Q: What does HSE06 give for SrLa2TiO6 [R-3]?
A: The volumetric mass density is 5.775 g/cm3, the average distance from each atom to its closest neighbor is 2.100 Å, the a-axis lattice constant is 6.021 Å, the cell parameter along the c axis is 13.99 Å and the mean Sr-site bond distance (CN = 6) is 2.445 Å.

Task: estimate the LDA result for rock-salt GaTe [Fm-3m].
Answer: mean atomic volume 24 Å3/atom
As measured, GaTe (C2/m) has a volume of 29.94 Å³/atom (diffraction).

Task: estimate the r2SCAN result for FeCu2In4 [I4/mmm] (remark: not the ground state; without LO-TO splitting).
Answer: highest phonon wavenumber at q = 0 (without LO–TO splitting) 214 cm-1

Q: What does r2SCAN give for La3YBi4 [Cmmm] (+2.25% shear strain between [100] and [001]) (remark: without LO-TO splitting)?
A: The highest phonon wavenumber at q = 0 (without LO–TO splitting) is 149 cm-1.

Q: What does HSE06 give for ordered Cd0.75Zn0.25Te0.75S0.25 [Pmm2] (uniaxial [001] strain of +1%)?
A: The theoretical energy gap is 1.2 eV.

Task: estimate the r2SCAN result for MgMoSe4 [C2/c] ((010)-plane biaxial strain: -3%).
Answer: theoretical energy gap 0.0 eV

Q: What does PBEsol give for VPt2Al [Fm-3m]?
A: The DOS within ~0.2 eV of EF is 1.177 states/eV per atom, the average Fermi velocity is 2.650 10⁵ m/s, the spin polarization near EF is 46.46 % and the largest single-site spin moment (m_max) is 1.442 Bohr magnetons.

Q: What does PBEsol+DMFT give for TiPtSSe3 [P3m1]?
A: The largest lasting magnetic moment of any d shell in the paramagnetic regime is 0.040 Bohr magnetons, the largest unscreened (instantaneous) d-shell local moment is 1.465 Bohr magnetons and the quasiparticle mass enhancement factor m*/mb is 1.085.

Q: What does HSE06 give for ZnMoO4 [P2/c] ((100)-plane biaxial strain: -4.5%)?
A: The a-axis lattice constant is 4.893 Å, the unit-cell edge length b is 5.526 Å, the cell parameter along the c axis is 4.634 Å, the volumetric mass density is 5.972 g/cm3, the average distance from each atom to its closest neighbor is 1.828 Å and the minimum first-shell distance around Mo is 1.755 Å.
Experiment gives ZnMoO4 (P2/c) a = 4.699, b = 5.749, c = 4.904 Å (powder X-ray diffraction, on the paper's own axes). Experiment gives unstrained ZnMoO4 (P-1) a density of 4.34 g/cm³.

Q: What does GFN1-xTB (tight binding) give for 1T-TiS2 (remark: doubtful: it relaxed to a cell whose proportions differ from the given one's by over 8%)?
A: The DOS within ~0.2 eV of EF is 1.670 states/eV per atom and the average Fermi velocity is 0.493 10⁵ m/s.

Task: estimate the rMS-RPBEl result for LuCoPO [P4/nmm] ((001)-plane biaxial strain: -0.75%).
Answer: net magnetization 0.1 μ_B/atom

Task: estimate the PET-OMAD-S (machine-learned potential) result for Cd3HgSTe3 [R3m] (remark: without LO-TO splitting).
Answer: highest phonon wavenumber at q = 0 (without LO–TO splitting) 261 cm-1

Q: What does PBEsol give for CdY3N [Pm-3m]?
A: The ΔEf is -0.9 eV per atom.

Q: What does r2SCAN give for Ba6Sr2MgCa3 [Imm2] (uniaxial [100] strain of +1.5%)?
A: The a-axis lattice constant is 6.739 Å, the unit-cell edge length b is 20.17 Å, the cell parameter along the c axis is 9.361 Å, the volumetric mass density is 2.985 g/cm3, the average distance from each atom to its closest neighbor is 3.962 Å and the minimum first-shell distance around Mg is 3.804 Å.

Q: What does r2SCAN give for BiAlPAs [P-4m2] (on the lattice of TlAlPAs)?
A: The average distance from each atom to its closest neighbor is 2.445 Å and the mean Bi-site bond distance (CN = 4) is 2.730 Å.

Q: What does TM give for In2Sc2Ni [Fmmm]?
A: The mean atomic volume is 20 Å3/atom.

Q: What does LDA give for Mg2CuSn [P4/mmm] (remark: doubtful)?
A: The DOS within ~0.2 eV of EF is 0.331 states/eV per atom and the average Fermi velocity is 10.14 10⁵ m/s.

Q: What does PBEsol give for alpha-RbN3 [I4/mcm]?
A: The mean atomic volume is 18 Å3/atom.

Q: What does PBEsol give for Zn5Ag [P4/mmm]?
A: The DOS within ~0.2 eV of EF is 0.314 states/eV per atom.

Q: What does PBEsol give for Ni2CuIn [P4/mmm]?
A: The lowest ω_opt(Γ) (< 0 if imaginary) is 125.7 cm-1.

Q: What does LDA give for RuCuGa [P4/nmm]?
A: The DOS within ~0.2 eV of EF is 0.611 states/eV per atom.

Task: estimate the PBEsol result for Cd2SnTe2Se2 [P2] (pressure: 6 GPa).
Answer: lowest ω_opt(Γ) (< 0 if imaginary) 28.90 cm-1

Task: estimate the PBEsol result for MgInSc2Ni [Cmcm].
Answer: theoretical energy gap 0.0 eV

Task: estimate the revTPSS result for Sc3Pb [Pm-3m].
Answer: DOS within ~0.2 eV of EF 2.175 states/eV per atom and average Fermi velocity 1.735 10⁵ m/s